rev-vdW-DF2 gives ordered PbTe0.5S0.5 in Cm (remark: doubtful: it includes the strain energy of another functional's geometry) a formation energy of -0.49 eV per atom. DFT (PBEsol) gives Ta2O5 in Pmm2 (+1.2% isotropic strain within the (001) plane) a computed band gap of 1.90 eV. In experiments on unstrained Ta2O5 (Amm2), the band gap is 4.0 eV (powder, diffuse reflectance). DFT (PBE) predicts that ordered Ta0.5Nb0.5N in P-6m2 (+1% axial strain in the [0001] direction) has a lattice constant a of 2.948 Å, a lattice constant c of 5.835 Å, a density of 11.42 g/cm³, a mean distance to the nearest neighbour of 2.240 Å, a shortest distance from N to its first shell of neighbours of 2.239 Å and a longest distance from N to its first shell of neighbours of 2.244 Å. PBE+U predicts that BaV2O4 in Pca21 has a net magnetic moment of 0.00 μB per atom. DFT (LDA) predicts that α-SnSe in Pnma (+2.25% [010] uniaxial strain, lateral dimensions fixed) (remark: doubtful: the k-points may have missed a band edge, or a crossing of bands) has a computed band gap of 0.61 eV. Experimentally, unstrained SnSe (Pnma) has a band gap of 0.9 eV (approximate). GFN1-xTB (tight binding) predicts that a two-dimensional crystal of ordered W0.5Mo0.5S2 (uniaxially strained in-plane by +1.5%, normal to a shortest lattice vector, remaining dimensions unchanged) has an energy relative to the unstrained cell of 2.042 meV/atom and a uniaxial stress, positive in tension of 1.410 N/m. PBE+D3(BJ) gives ordered HfS1.75Se0.25 in P3m1 a volume of 21.9 Å³ per atom. DFT (PBE) gives Mg4VN4 in P-43m (no spin) (remark: doubtful: it includes the strain energy of another functional's geometry) an energy relative to the ferromagnetic start of 169.1 meV per V atom. DFT (PBE) predicts that Li4NH in I41/a has a lowest optical phonon at the zone centre (negative if imaginary) of 181.2 cm⁻¹, a mean electronic relative permittivity of 5.235, a long-wavelength refractive index (mean over directions) of 2.288 and a birefringence (extraordinary less ordinary index) of -0.146. DFT (PBE) gives BaPbAsBr in Pmm2 (lattice parameters set to BaPbAsI values) a computed smallest direct gap of 1.081 eV. RPBE gives IrAl2 in P4/mmm (+1.5% axial strain in the [110] direction) a volume of 17.6 Å³ per atom. DFT (PBEsol) predicts that cubic KTaO3 has a Poisson's ratio (Hill average) of 0.239, a longitudinal speed of sound in a polycrystal of 7.324 km/s, a transverse speed of sound in a polycrystal of 4.290 km/s and an elastic Debye temperature of 606.8 K. In the lab, KTaO3 (Pm-3m) shows a Poisson's ratio of 0.27 and a Debye temperature of 311 K (single crystal). vdW-DF-C09 gives β-Bi2Pd a computed band gap of 0.00 eV. When it is measured, the band gap is 0 eV (β, a metal, no gap). DFT (PBE) predicts that ordered PbZr0.5Hf0.5O3 in P4mm (+1% isotropic strain within the (001) plane) has a volume of 14.9 Å³ per atom. DFT (PBE) predicts that PdNi in R-3m (+0.75% isotropic strain within the (0001) plane) has a density of states at the Fermi level of 1.631 states/eV per atom, a mean Fermi velocity of 2.843 10⁵ m/s, a spin polarisation near the Fermi level of -82.56 %, a largest spin moment on one atom of 0.862 μB, an energy relative to the unstrained cell of 1.418 meV/atom and a mean in-plane stress, positive in tension of 2.332 GPa. MACE-MPA-0 (machine-learned potential) gives BaSrRu2O6 in P4/mmm (-1.5% biaxial strain in the (100) plane) an energy relative to the unstrained cell of 3.965 meV/atom and a mean in-plane stress, positive in tension of -3.340 GPa. optB88-vdW gives GaSb-I a volume of 30.5 Å³ per atom. DFT (PBE) predicts that YSeH in P-6m2 (+1% isotropic strain within the (0001) plane) has a mean electron effective mass of 0.27 electron masses. DFT (PBEsol) predicts that V2CdP2 in P4mm (at a pressure of 10 GPa) has a volume of 16.1 Å³ per atom. MEAM (force field) gives wurtzite AlN (+1.6% axial strain in the [0001] direction) an energy relative to the unstrained cell of 2.033 meV/atom and a uniaxial stress, positive in tension of 3.984 GPa. PBE0 gives Sc2Se3 in Pnma (+1% biaxial strain in the (100) plane) a computed smallest direct gap of 1.760 eV. In the lab, unstrained Sc2Se3 (Fddd) shows a band gap of 2.13 eV. DFT (LDA) predicts that NaTlO in P63mc (biaxially strained by +1% in the (0001) plane, cell otherwise fixed) has a hole mass (harmonic mean over directions) of 1.595 m_e. DFT (LDA) predicts that Sn2ZrGeS4Se4 in C2 (remark: doubtful: it relaxed to a cell whose proportions differ from the given one's by over 8%) has a volume of 26.4 Å³ per atom. HSE06@PBE gives ordered Hf0.5Zr0.5Se2 in P21/m (-1% axial strain in the [100] direction) a computed band gap of 1.49 eV.